Simulation summary

DFT (PBE) gives the (11-20) facet of 15R-ZnS (thickness t = 3.8 Å) a mean nearest-neighbour distance of 2.264 Å, a film thickness (nucleus to nucleus) of 2.235 Å and a smallest interatomic separation of 2.263 Å.

DFT (PBE) predicts that the (100) surface of Zr3Ga2 [P4/mbm] (10.9 Å film) has a WF of 3.23 eV.

DFT (PBEsol) gives a Hg atom occupying a Ga lattice site in Ga2S2Te [I4_1md] (1 out of 12) a total spin moment per cell of 0.988 Bohr magnetons and a maximum site-projected spin moment of 0.159 Bohr magnetons.

SevenNet-0+D3(BJ) (machine-learned potential) predicts that BPS4 [I-4] has an enthalpy of formation of -0.43 eV/atom.

PBE+D3(BJ) gives a sheet of Td-WTe2 (2-layer slab) a WF of 4.39 eV. Experimentally, WTe2 (Pmn21) has a work function of 4.9 eV ((001) face, laser ARPES).

SCAN gives the (0001) facet of hexagonal diamond Si (d_slab = 15.9 Å, hydrogen termination) a theoretical energy band gap of 0.93 eV. When bulk Si (4-layer polytype, P63/mmc) is measured, the band gap is 1.2 eV (optical transmission).

DFT (PBEsol) gives the (110) facet of B2 NiMn (thickness t = 12.2 Å) a density of states within about 0.2 eV of the Fermi energy of 0.658 states/eV per atom, a DOS spin polarization near E_F of -28.88 % and a maximum site-projected spin moment of 3.570 Bohr magnetons.

HSE06@PBE gives a sheet of LaBiO2I2 [P4mm] (3-layer slab) (remark: doubtful) an IP of 6.97 eV.

MACE-MPA-0+D3(BJ) (machine-learned potential) predicts that the (010) facet of γ-Y2Si2O7 (thickness t = 10.8 Å) has a specific surface energy of 1.29 J/m2.

DFT (r2SCAN) gives a Br atom occupying an O lattice site in titanium oxide (TiO2) [P6_222] (16.7% Br substitution) a c lattice constant of 6.547 Å, a mean dopant–neighbour distance over the 2 closest atoms of 2.539 Å and a volumetric strain based on volume per atom of 13.28 %.

DFT (PBEsol) gives the (010) facet of lead tin sulfide (PbSnS2) [Amm2] (thickness t = 8.2 Å) a specific surface energy of 0.36 J/m2.

SevenNet-0 (machine-learned potential) predicts that indium gallium aluminum phosphide (In3GaAlP5) [Imm2] has a bulk modulus B of 65 GPa.